First-principles data

formula & space group & case & functional & remark & result & measured \\
\hline
Al$_{4}$B$_{2}$N$_{3}$P$_{3}$ & P3m1 & - & revTPSS & doubtful: it includes the strain energy of another functional's geometry & formation energy -0.41 eV per atom & - \\
HfWO4 & P4/mmm & +3% biaxial strain in the (110) plane & DFT-LDA & - & density of states within about 0.2 eV of the Fermi level 0.814 states/eV per atom & - \\
Mg$_{7}$PbSe$_{6}$Te$_{2}$ & Amm2 & uniaxial [001] strain of -1.2% & DFT (PBEsol) & - & longest distance from Se to its first shell of neighbours 2.603 Å; mean transverse strain 0.514 % & - \\
LiBeAs & P4/nmm & - & PET-OMat-S (machine-learned potential) & - & bulk modulus 60 GPa & - \\
Mo$_{3}$Te$_{8}$W & Pmm2 & uniaxial [001] strain of -1% & optB88-vdW & doubtful & electron effective mass 0.49 electron masses & - \\
Hf2TiWSi4 & Pmmm & at 12 GPa & r2SCAN meta-GGA & - & lattice constant a 3.609 Å; lattice constant b 4.397 Å; lattice constant c 7.408 Å; density 9.902 g/cm³; mean distance to the nearest neighbour 2.554 Å; mean distance from the W site to its 12 nearest neighbours 2.728 Å & - \\
As$_{4}$CLa$_{4}$Ti & P$\bar{6}$m2 & at a pressure of 2 GPa & DFT (PBE) & doubtful & density of states within about 0.2 eV of the Fermi level 0.321 states/eV per atom & - \\
SnGeO2 & P4/nmm & +3% biaxial strain in the (001) plane, other dimensions held & r2SCAN+rVV10 & - & lowest optical phonon at the zone centre (negative if imaginary) -130.1 cm⁻¹ & - \\
δ-WN & P-6m2 & -1.5% biaxial strain in the (0001) plane & PET-OMAD-S (machine-learned potential) & - & energy relative to the unstrained cell 7.434 meV/atom; mean in-plane stress, positive in tension -8.186 GPa & - \\
CdPbSe$_{2}$ & P$\bar{6}$m2 & - & DFT-LDA & doubtful: it includes the strain energy of another functional's geometry & formation energy -0.24 eV per atom & - \\
CoLi$_{2}$O$_{4}$Ti & C2/m & - & DFT (PBE) & - & magnetic moment 0.38 μB per atom & - \\
CuNiO$_{2}$ & P4/mmm & - & DFT (PBEsol) & doubtful & density of states within about 0.2 eV of the Fermi level 0.811 states/eV per atom; mean Fermi velocity 4.277 10⁵ m/s & - \\
rock-salt InN & Fm-3m & - & r2SCAN meta-GGA & without LO-TO splitting & highest zone-center phonon 284 cm⁻¹ & InN (F-43m): highest zone-centre phonon 457 cm⁻¹ (film, Raman scattering) \\
cubic BaTiO3 & Pm-3m & - & PET-MAD-S 1.6 (machine-learned potential) & - & lowest optical phonon at the zone centre (negative if imaginary) -211.7 cm⁻¹ & - \\
Co$_{2}$Ni$_{2}$Pd & R$\bar{3}$m & -1% equibiaxial strain in (0001) & DFT (PBE) & - & magnetic moment 1.02 μB per atom & - \\
Au$_{7}$Bi$_{3}$In$_{3}$Sn$_{2}$ & P3m1 & -1.5% equibiaxial strain in (0001) & DFT (PBE) & - & lattice constant a 4.551 Å; lattice constant c 21.12 Å; density 11.34 g/cm³; mean distance to the nearest neighbour 2.885 Å; shortest distance from Au to its first shell of neighbours 2.775 Å; strain normal to the (0001) plane 3.038 % & - \\
α-NaOH & Cmcm & at 3 GPa & DFT (PBE) & - & longest distance from O to its first shell of neighbours 0.973 Å; change in volume -10.37 % & - \\
O$_{6}$Pb$_{2}$RuTa & Fm$\bar{3}$m & - & r2SCAN meta-GGA & - & density of states within about 0.2 eV of the Fermi level 0.309 states/eV per atom; spin polarisation near the Fermi level -99.77 %; largest spin moment on one atom 0.800 μB & - \\
Ge$_{2}$Ta & I4/mmm & ε = +3% along [100], all other strain components zero & LDA (VWN) & - & density of states within about 0.2 eV of the Fermi level 0.282 states/eV per atom; mean Fermi velocity 7.739 10⁵ m/s & - \\
ClFeO$_{3}$Sr$_{2}$ & P4/nmm & uniaxial [110] strain of -3% & PET-OMat-S (machine-learned potential) & - & volume 16.3 Å³ per atom & unstrained ClFeO3Sr2 (P4/nmm): volume 15.72 Å³/atom (diffraction) \\
AgLaO$_{2}$ & I4$_{1}$/amd & using the AgNdO$_{2}$ cell parameters & DFT (PBE) & - & mean distance to the nearest neighbour 2.390 Å; mean distance from the La site to its 6 nearest neighbours 2.402 Å & - \\
SiSnTe & P4/nmm & +2.4% equibiaxial strain in (001) & DFT (PBEsol) & - & density of states within about 0.2 eV of the Fermi level 0.429 states/eV per atom & - \\
AlBiO$_{3}$ & Pmm2 & at a pressure of 3 GPa & WC & doubtful & theoretical band gap 0.00 eV & - \\
MoTiN2 & P4/mmm & - & DFT (PBEsol) & - & density of states within about 0.2 eV of the Fermi level 0.571 states/eV per atom; mean Fermi velocity 5.614 10⁵ m/s; shear modulus (Hill average) 135.9 GPa; Young's modulus (Hill average) 358.7 GPa; elastic constant C11 491.4 GPa; elastic constant C12 357.4 GPa & - \\
Pd$_{2}$Si & P6$_{3}$/mmc & - & DFT-LDA & - & density of states within about 0.2 eV of the Fermi level 0.444 states/eV per atom & - \\
Au4Ag5Sn3 & P3m1 & - & MACE-MPA-0 (machine-learned potential) & - & lowest optical phonon at the zone centre (negative if imaginary) 12.04 cm⁻¹ & - \\
GaInSeTe & P$\bar{6}$m2 & - & PBE+D3 & - & volume 30.9 Å³ per atom & - \\
Co$_{3}$Eu$_{3}$Ga & Cmcm & - & PBE+U & - & magnetic moment 2.74 μB per atom & - \\
InMo$_{4}$Se$_{8}$ & F$\bar{4}$3m & - & DFT (PBE) & doubtful & density of states within about 0.4 eV of the Fermi level 0.379 states/eV per atom; spin polarisation near the Fermi level -25.02 % & - \\
Al$_{8}$CoCu$_{3}$ & C2 & +1.5% equibiaxial strain in (001) & DFT (PBEsol) & - & volume 14.3 Å³ per atom & - \\
AlIn$_{2}$P$_{3}$ & P3m1 & ε = +1.6% along [0001], all other strain components zero & HSE06 hybrid DFT & - & theoretical smallest direct gap 1.745 eV & - \\
S$_{7}$SeSn$_{4}$ & R3m & - & DFT (PBE) & - & volume 24.9 Å³ per atom & - \\